When VNbO₄ [I4₁md, No. 109] (ferromagnetic) is calculated with DFT-PBE, the net moment is 0.33 μB per atom. When Ba2ZrSnO6 [Fm-3m] is calculated with WC, the volume is 14.5 Å³ per atom. When an ultrathin sheet of silver bromide is calculated with DFT-PBEsol, the mean distance to the nearest neighbour is 2.704 Å, the height between the outermost atoms is 3.880 Å, the lattice constant a is 4.246 Å and the mean distance from the Ag site to its 7 nearest neighbours is 2.804 Å. When VTiO₄ [Cmmm, No. 65] (keeping the ZrTiO₄ lattice) is calculated with DFT-PBE, the mean distance to the nearest neighbour is 2.013 Å and the mean distance from the V site to its 6 nearest neighbours is 2.029 Å. We ran DFT-PBE on Ba4HfZrPb2O12 [P4/mmm] and found that its density is 7.582 g/cm³, its mean distance to the nearest neighbour is 2.291 Å, its lattice constant a is 6.050 Å, its lattice constant c is 8.528 Å and its mean distance from the Pb site to its 5 nearest neighbours is 2.150 Å. We ran DFT-PBEsol on HfZrO4 [P-4m2] (+1% uniaxial strain along [110]) and found that its lowest optical phonon at the zone centre (negative if imaginary) is 86.30 cm⁻¹ and its mean electronic relative permittivity is 5.370. When L12 CuNi₃ is calculated with DFT-PBEsol, the bulk modulus is 211 GPa. When ordered In₁.₅Ga₀.₅O₃ [R3, No. 146] is calculated with optB88-vdW, the computed band gap is 1.49 eV. When Ti4WC5 [R-3m] (-0.8% biaxial strain in the (0001) plane) is calculated with LAK, the density of states within about 0.2 eV of the Fermi level is 0.190 states/eV per atom. When WC-type vanadium nitride (under an applied pressure of 9 GPa) is calculated with BLYP, the volume is 8.7 Å³ per atom. In the lab, VN (Fm-3m) at ambient pressure shows a volume of 8.79 Å³/atom (diffraction). When tausonite (strontium titanate) (-3% equibiaxial strain in (111)) is calculated with DFT-PBEsol, the mean electron mass is 0.51 electron masses. As measured, SrTiO3 (Pm-3m) has an electron mass of 1.5 mₑ (a cyclotron mass, at a low temperature, by quantum oscillations, on electron-doped single crystals). We ran PET-MAD-S 1.6 (machine-learned potential) on CdZn₅STe₅ [P3m1, No. 156] and found that its bulk modulus is 48 GPa. When HfVN₂F₂ [Pm, No. 6] is calculated with HSE03, the net moment is 0.17 μB per atom. When RbAgGeF₆ [P3m1, No. 156] (-0.8% axial strain in the [0001] direction) is calculated with PET-OMAD-S+D3(BJ) (machine-learned potential), the volume is 14.2 Å³ per atom. When Al₃As₂Sb [P3m1, No. 156] (+0.5% equibiaxial strain in (101̄0)) is calculated with DFT-PBEsol, the hole mass (harmonic mean over directions) is 0.228 m_e, the energy relative to the unstrained cell is 0.489 meV/atom and the mean in-plane stress, positive in tension is 0.629 GPa. When Sr₂RuSnO₆ [P4/mmm, No. 123] is calculated with DFT-r2SCAN, the net moment is 0.20 μB per atom. When PbSi₃Ge₄ [Pmm2, No. 25] is calculated with DFT-PBEsol, the energy of formation is 0.13 eV per atom. We ran Stillinger-Weber (force field) on ordered HgS₀.₅Se₀.₅ [R3m, No. 160] (keeping the Cd₂SSe lattice) and found that its lowest optical phonon at the zone centre (negative if imaginary) is 49.93 cm⁻¹. We ran DFT (LDA) on Na2SnSe3 [P-1] and found that its mean electron mass is 0.20 electron masses. We ran DFT-PBEsol on TiGe [P6₃/mmc, No. 194] (P63/mmc symmetry prior to optimization) and found that its volume is 20.9 Å³ per atom. We ran PBE+U on LiCrMo₂O₈ [P1̄, No. 2] and found that its energy of formation is -2.19 eV per atom. We ran PET-OMat-S (machine-learned potential) on GeY₂S₄ [I4̄m2, No. 119] (remark: without LO-TO splitting) and found that its top optical phonon is 263 cm⁻¹. We ran MACE-MPA-0 (machine-learned potential) on anatase hafnium oxide [I4₁/amd, No. 141] and found that its energy relative to the Pbca structure is -3.28 meV/atom. We ran DFT-PBEsol on Ga₃PAs₂ [Pmm2, No. 25] (+3% equibiaxial strain in (100)) and found that its energy relative to the unstrained cell is 17.80 meV/atom and its mean in-plane stress, positive in tension is 4.417 GPa. When ThHf2O6 [P-31m] is calculated with DFT-PBEsol, the volume is 13.9 Å³ per atom. We ran DFT-PBEsol on ordered Sn₀.₅Si₀.₅O₂ [P2, No. 3] and found that its mean electron mass is 0.46 electron masses. We ran DFT-PBE on TaVN₂ [P6̄, No. 174] (uniaxial [11̄00] strain of +1.5%, laterally clamped) and found that its density of states within about 0.4 eV of the Fermi level is 0.252 states/eV per atom, its energy relative to the unstrained cell is 3.450 meV/atom and its uniaxial stress, positive in tension is 7.108 GPa. We ran DFT-PBE on AlWCo₆ [P4/mmm, No. 123] (remark: doubtful: it includes the strain energy of another functional's geometry) and found that its energy of formation is -0.08 eV per atom. When B2 WMo [Pm-3m] (-0.75% biaxial strain in the (001) plane) is calculated with EAM (force field), the volume is 15.8 Å³ per atom. We ran PW91 on Ga3AlO6 [Cm] and found that its computed band gap is 2.79 eV. In experiments on Al0.5Ga1.5O3 (alloy, monoclinic beta, C2/m), the band gap is 5.15 eV (film, XPS energy loss onset). We ran DFT-PBEsol on SnSi₆Ge₇ [C2, No. 5] (+1% equibiaxial strain in (100)) and found that its volume is 22.4 Å³ per atom. We ran WC on ordered Ta₀.₅Nb₀.₅Ru₃ [P4/mmm, No. 123] (strained +3.6% in shear between [001] and [110]) and found that its density of states within about 0.2 eV of the Fermi level is 1.164 states/eV per atom.